- NiAs-type NiBi, +1% axial strain in the [0001] direction: PET-OMAD-S (machine-learned potential) average volume per atom 18.9 Å3/atom
- Zn₂AsBr (P3m1): DFT-PBE average volume per atom 27.5 Å3/atom
- TiTa (Cmmm, No. 65), +2.4% axial strain in the [100] direction: CHGNet 0.3.0 (machine-learned potential) E<sub>strained</sub> − E<sub>unstrained</sub> 1.022 meV atom⁻¹, σ (uniaxial, tension positive) 0.825 GPa
- PdNi3GeSi3 (Pm), +2% uniaxial strain along [010]: PET-OMat-S (machine-learned potential) average volume per atom 13.3 Å3/atom
- MgZnSSe (R3m, No. 160): DFT-PBEsol crystal density 3.699 g/cm^3, average distance from each atom to its closest neighbor 2.384 Å, unit-cell parameter a 3.996 Å, c lattice constant 19.54 Å, ⟨d<sub>NN</sub>⟩ (Mg site, 4-fold coordination) 2.472 Å
- CuCrO2 (C2/m), +1% biaxial strain in the (001) plane: hybrid DFT (HSE06) maximum spin magnetic moment on a single atom 2.882 Bohr magnetons [experiment: CuCrO2 (R-3m): ordered moment = 2.8 μB (for Cr, give or take 0.2, the largest moment of an elliptical helix, at 5 K, by neutron diffraction, on a single crystal)]
- Pb<sub>2</sub>ZrSnO<sub>6</sub> (P4/mmm, No. 123): DFT-PBEsol computed lowest direct band-gap energy E<sub>dir</sub> 2.391 eV
- Pb<sub>2</sub>FeNbO<sub>6</sub> (P4/mmm, No. 123), -1% axial strain in the [001] direction: DFT-PBE (remark: not the ground state) mean density of states in a window of roughly ±0.2 eV centred on E<sub>F</sub> 0.283 states/eV per atom, degree of spin polarisation around E<sub>F</sub> -44.25 %, maximum spin magnetic moment on a single atom 3.430 Bohr magnetons, E<sub>strained</sub> − E<sub>unstrained</sub> 0.614 meV atom⁻¹, σ (uniaxial, tension positive) -1.168 GPa [experiment: unstrained PbFe0.5Nb0.5O3 (alloy, rhombohedral perovskite, R3): ordered moment = 0.8 μB (polycrystal, for Fe, 77 K, neutron diffraction)]
- YAlO<sub>3</sub> (Imma, No. 74), P = 2 GPa: DFT-PBEsol crystal density 5.456 g/cm^3, average distance from each atom to its closest neighbor 1.948 Å, d<sub>min</sub>(Al–any atom) 1.875 Å [experiment: YAlO3 (Pnma) at ambient pressure: density = 5.37 g/cm³ (298 K, Ce-activated)]
- Ga<sub>2</sub>AlAs<sub>3</sub> (P3m1, No. 156), -1.2% (0001) biaxial strain: PW91 conduction-band effective mass 0.07 m_0
- TaZr<sub>2</sub>NbO<sub>8</sub> (P-4m2, No. 115), P = 2.5 GPa: DFT-PBEsol change in cell volume -1.202 %
- Li<sub>2</sub>NbOsN<sub>6</sub> (R-3, No. 148): MACE-MPA-0 (machine-learned potential) Voigt–Reuss–Hill shear modulus 40.75 GPa, Young's modulus (Voigt–Reuss–Hill average) 101.8 GPa, elastic stiffness constant C<sub>11</sub> 102.3 GPa, elastic stiffness constant C<sub>12</sub> 31.07 GPa, elastic stiffness constant C<sub>13</sub> 55.08 GPa, elastic stiffness constant C<sub>33</sub> 139.1 GPa
- Sr2HfZrO6 (Pmm2): SevenNet-0 (machine-learned potential) average volume per atom 14.6 Å3/atom
- GaHfN<sub>2</sub>F (P-6m2, No. 187): PET-MAD-S 1.6 (machine-learned potential) K<sub>0</sub> 187 GPa
- ZrTi3O8 (P-4m2), -1.2% biaxial strain in the (001) plane: GFN1-xTB (tight binding) average volume per atom 10.9 Å3/atom
- TiWO<sub>4</sub> (I-4m2, No. 119), -1.5% (001) biaxial strain: PET-MAD-S 1.6 (machine-learned potential) average volume per atom 10.9 Å3/atom
- Sr<sub>2</sub>NBr (R-3m, No. 166): DFT-PBEsol (remark: without LO-TO splitting) maximum zone-center phonon frequency (no LO-TO splitting) 373 cm^-1
- W<sub>6</sub>Cr<sub>7</sub> (R-3m, No. 166): DFT (LDA) (remark: doubtful: it includes the strain energy of another functional's geometry) heat of formation 0.08 eV atom⁻¹
- Fe<sub>2</sub>Co<sub>3</sub>PtNi<sub>6</sub> (Pm, No. 6), (010)-plane biaxial strain: +2%, cell clamped out of plane: DFT-PBEsol net magnetic moment μ 1.21 μ_B/atom
- GaAlO3 (R3m), -2% biaxial strain in the (0001) plane: DFT-PBEsol unit-cell parameter a 3.025 Å, c lattice constant 35.68 Å, crystal density 5.098 g/cm^3, average distance from each atom to its closest neighbor 1.882 Å, minimum first-shell distance around O 1.747 Å, maximum first-shell bond length around oxygen 2.097 Å
- NaCl-type WN: PET-OMAD-S (machine-learned potential) average volume per atom 10.0 Å3/atom [experiment: WN (P-6m2): volume = 10.23 Å³/atom (diffraction)]
- Si2GeN4 (P21/m), +2.4% biaxial strain in the (100) plane, other dimensions held: DFT-PBEsol reciprocal of the direction-averaged inverse hole effective mass 1.121 m_0, E<sub>strained</sub> − E<sub>unstrained</sub> 20.27 meV atom⁻¹, average in-plane stress (σ<sub>xx</sub> + σ<sub>yy</sub>)/2 (tensile > 0) 11.87 GPa
- LaLuAl<sub>2</sub>O<sub>6</sub> (P-3m1, No. 164), P = 6 GPa: DFT-PBEsol reciprocal of the direction-averaged inverse hole effective mass 1.999 m_0
- Rb<sub>2</sub>V<sub>2</sub>Ga<sub>2</sub>O<sub>7</sub> (Imm2, No. 44): PBE+U average volume per atom 21.6 Å3/atom
- PbSi<sub>4</sub>C<sub>3</sub>Ge<sub>2</sub> (R3m, No. 160): rev-vdW-DF2 heat of formation 0.13 eV atom⁻¹
- HfTi4N5 (R-3m): r²SCAN+SOC (remark: doubtful: it includes the strain energy of another functional's geometry) heat of formation -1.91 eV atom⁻¹
- W<sub>2</sub>MoSi<sub>6</sub> (C222, No. 21), +1.6% (100) biaxial strain: rSCAN (remark: doubtful: the gap is so narrow that the bands may be crossed or inverted) computed lowest direct band-gap energy E<sub>dir</sub> 0.581 eV
- vacancy-ordered double perovskite Cs<sub>2</sub>SnCl<sub>6</sub>, P = 2 GPa: PET-OMAD-S (machine-learned potential) average volume per atom 27.2 Å3/atom [experiment: Cs2SnCl6 (Fm-3m) at ambient pressure: volume = 30.97 Å³/atom (diffraction)]
- HfZr<sub>2</sub>GeO<sub>8</sub> (Amm2, No. 38): SCAN (remark: doubtful) reciprocal of the direction-averaged inverse hole effective mass 1.613 m_0
- W<sub>5</sub>Ge<sub>3</sub> (P6<sub>3</sub>/mcm, No. 193), +1.5% (0001) biaxial strain: rev-vdW-DF2 mean density of states in a window of roughly ±0.4 eV centred on E<sub>F</sub> 0.706 states/eV per atom
- GaAlAs2 (C222), +3% biaxial strain in the (010) plane: DFT-PBE unit-cell parameter a 5.922 Å, b-axis length 16.78 Å, c lattice constant 5.924 Å, crystal density 4.173 g/cm^3, average distance from each atom to its closest neighbor 2.514 Å, minimum first-shell distance around As 2.510 Å
- TaSnS<sub>2</sub>Se<sub>2</sub> (P3m1, No. 156): PBE+D3(BJ) crystal density 6.733 g/cm^3, average distance from each atom to its closest neighbor 2.584 Å, unit-cell parameter a 3.498 Å, c lattice constant 12.14 Å, ⟨d<sub>NN</sub>⟩ (Sn site, 6-fold coordination) 2.651 Å